Simulation summary

DFT-PBEsol run on cubic perovskite KZnF₃ finished: lattice constant a = 4.052 Å; vs experiment: a = 4.054 Å